{"compound": "Sn2Mo", "space_group": "P6222, No. 180", "system": "(0001)-oriented surface, 7.4 Å thick film", "method": "DFT-PBE", "remark": "doubtful: it includes the strain energy of another functional's geometry", "specific surface energy [J/m²]": 0.97}
{"compound": "BiCu3S3", "space_group": "P212121, No. 19", "method": "DFT-PBE", "ΔH_f [eV atom⁻¹]": -0.22, "lab value": "formation enthalpy -210 kJ/mol (at 298 K, by electromotive force measurements)"}
{"compound": "TlSbPF", "space_group": "R3m, No. 160", "method": "DFT-PBE", "a-axis lattice constant [Å]": 3.834, "unit-cell edge length c [Å]": 24.35}
{"compound": "GaVC2", "space_group": "R3m", "system": "Ge substituting for V, 1 in 7", "method": "DFT-PBEsol", "calculated widest band gap in the vicinity of the Fermi level [eV]": 0.630, "calculated energy separation between the highest filled and lowest empty states [eV]": 0.000}
{"compound": "C14 HfAl2", "space_group": "P63/mmc", "method": "DFT-PBE", "remark": "doubtful: the average over energy may be far from the value at the Fermi level itself, and can even change the other way", "density of states N(E) averaged over approximately E_F ± 0.4 eV [states/eV per atom]": 0.362}
{"compound": "B4 zinc oxide", "system": "(10-10)-oriented surface, 5.6 Å thick film", "method": "DFT (LDA)", "electron affinity (EA) [eV]": 4.98, "lab value": "electron affinity 4.6 eV ((10-10) face)"}
{"compound": "cubic cesium lead bromide", "method": "DFT-r2SCAN", "ΔH_f [eV atom⁻¹]": -1.59}
{"compound": "wurtzite lithium bromide", "space_group": "P63mc, No. 186", "system": "(10-10)-oriented surface, 7.2 Å thick film", "method": "DFT-PBE", "ionization potential (IP) [eV]": 7.14}
{"compound": "Sn4Ge3", "space_group": "C2/m", "system": "(001) surface, 12.3 Å film", "method": "optB88-vdW", "remark": "doubtful: it includes the strain energy of another functional's geometry", "specific surface energy [J/m²]": 0.36}
{"compound": "Al6P2As3Sb", "space_group": "Cm, No. 8", "method": "DFT-r2SCAN", "smallest interatomic separation [Å]": 2.388}
{"compound": "Sn2TiS3Se3", "space_group": "R3, No. 146", "method": "r2SCAN+D3(BJ)", "volume per atom [A^3/atom]": 23.7}
{"compound": "AlScYN3", "space_group": "C2/c, No. 15", "method": "DFT-PBE", "hole effective mass (harmonic mean over directions) [m_0]": 0.403, "G_H [GPa]": 100.0, "E_VRH [GPa]": 253.2, "highest Γ-point phonon frequency of the simulation cell [cm^-1]": 653.5}
{"compound": "MoB2", "system": "(11-20) film, about 11 Å thick, with W for the outermost Mo", "method": "rev-vdW-DF2", "density of states N(E) averaged over approximately E_F ± 0.2 eV [states/eV per atom]": 0.480}
{"compound": "Ga2PAs", "space_group": "R3m", "system": "(11-20) surface, 3.9 Å film", "method": "DFT (LDA)", "electron affinity (EA) [eV]": 3.97}
{"compound": "In6PAs5", "space_group": "P3m1, No. 156", "system": "Va_As[0] center (site 2 of 5), supercell size: 36 atoms, reference: pure elements", "method": "DFT-PBEsol", "formation energy [eV]": 2.45}
{"compound": "chalcopyrite silver gallium telluride", "method": "PBE+D3", "ΔH_f [eV atom⁻¹]": -0.27, "lab value": "formation enthalpy -119.6 kJ/mol, or -0.3099 eV/atom (298 K, EMF)"}